Calculated properties

## Os4Cd3Si3 (space group C2/m)
PBEsol results
mean atomic volume: 15 Å³ per atom

## niobium(III) nitride (NbN) (space group I4_1md)
MACE-MPA-0+D3(BJ) (machine-learned potential) results
mean atomic volume: 11 Å³ per atom
observed: NbN (Fm-3m): volume = 10.57 Å³/atom (diffraction)